First-principles data

With DFT-HSE06, we obtain for Cu₂ZnSnS₄ (Ama2) a density of states within about 0.4 eV of the Fermi level of 0.115 states/eV per atom.
With DFT-PBEsol, we obtain for Zn₃Se₂S (Pm) a calculated band gap of 1.43 eV.
With DFT-PBEsol, we obtain for LuBiO₄ (I4₁/amd) a volume of 14.9 Å³ per atom.
Calculations on Cu2ZnPbS4 (I-42m) with PET-OMat-S (machine-learned potential) yield a bulk modulus of 63 GPa.
Calculations on ZrNbZn₆ (Amm2) with DFT-PBEsol yield a density of states within about 0.4 eV of the Fermi level of 0.514 states/eV per atom.
Calculations on Sn4Ge2S3Te3 (P2/m) (at 4.5 GPa) with DFT-PBEsol yield a volume of 24.2 Å³ per atom.
Calculations on C₁₈H₁₄O₂S₂ (P1̄) (pressurized to 1 GPa) with rVV10 yield a volume of 9.6 Å³ per atom. When C18H14O2S2 (P-1) at ambient pressure is measured, the volume is 10.94 Å³/atom (293 K, diffraction).
With DFT-r2SCAN, we obtain for CaPAsO₆ (P312) (at the lattice parameters of CaSbAsO₆) a calculated smallest direct gap of 3.030 eV.
With LAK, we obtain for TiMoMn₄ (F4̄3m) (remark: doubtful: the average over energy may be far from the value at the Fermi level itself, and can even change the other way) a density of states within about 0.2 eV of the Fermi level of 1.355 states/eV per atom.
Calculations on LaGe (P6₃/mmc) (starting from the wurtzite structure) with PET-MAD-S 1.6 (machine-learned potential) yield an energy relative to the Cmcm structure of 459.0 meV/atom.
Calculations on ZrSiS₄ (I4₁/a) with DFT-r2SCAN yield a hole mass (harmonic mean over directions) of 0.586 m_e.
Calculations on MgCd₄STe₄ (I4̄m2) (at the lattice parameters of MgHg₄STe₄) with DFT-HSE06 yield a calculated band gap of 1.81 eV.